| formula | space group | system | theory | remark | result | expt. |
|---|---|---|---|---|---|---|
| Sn<sub>5</sub>SiGe<sub>6</sub> | P3m1 | - | PBEsol | - | lattice constant a 4.262 Å; lattice constant c 20.84 Å; density 5.355 g/cm³; mean distance to the nearest neighbour 2.534 Å; shortest distance from Sn to its first shell of neighbours 2.622 Å; longest distance from Sn to its first shell of neighbours 2.821 Å | - |
| intermetallic W<sub>3</sub>Mn<sub>3</sub>Pt<sub>2</sub> | P-6m2 | - | PBEsol | - | density of states within about 0.2 eV of the Fermi level 0.947 states/eV per atom | - |
| BaCdAsF | P4/nmm | uniaxial strain ∥ [001]: +1% | r²SCAN | - | mean electron mass 0.26 m_e | - |
| intermetallic FePd<sub>3</sub> | P4/mmm | - | PET-OMat-S (machine-learned potential) | not the ground state | energy of formation -0.10 eV/atom | FePd3 (Pm-3m): formation enthalpy -63.99 kJ/mol (high-temperature direct synthesis calorimetry) |
| ZrH4 | Cmcm | - | LDA | doubtful: it includes the strain energy of another functional's geometry | energy of formation -0.30 eV/atom | - |
| pyrite-type CdS2 | Pa-3 | - | HSE06@PBE | - | calculated band gap 2.25 eV | - |
| intermetallic CaMg<sub>4</sub>Mn | P-6m2 | - | MACE-MPA-0 (machine-learned potential) | - | energy of formation 0.20 eV/atom | - |
| strontium tungsten silicide (Sr<sub>5</sub>W<sub>5</sub>Si<sub>6</sub>) | Cm | - | PBEsol | - | mean distance from the W site to its first shell of neighbours 2.661 Å | - |
| AgYO2 | R-3m | - | PBEsol | without LO-TO splitting | top optical phonon 458 cm-1 | - |
| copper thallium indium selenide (Cu<sub>2</sub>TlInSe<sub>4</sub>) | I-4 | - | PBE | - | volume 26.0 Å³/atom | - |
| MgHgAs<sub>2</sub>O<sub>7</sub> | C2 | - | PBE | doubtful: it includes the strain energy of another functional's geometry | energy of formation -1.27 eV/atom | - |
| intermetallic AuHgPb<sub>8</sub> | C222 | - | AM05 | - | calculated band gap 0.00 eV | - |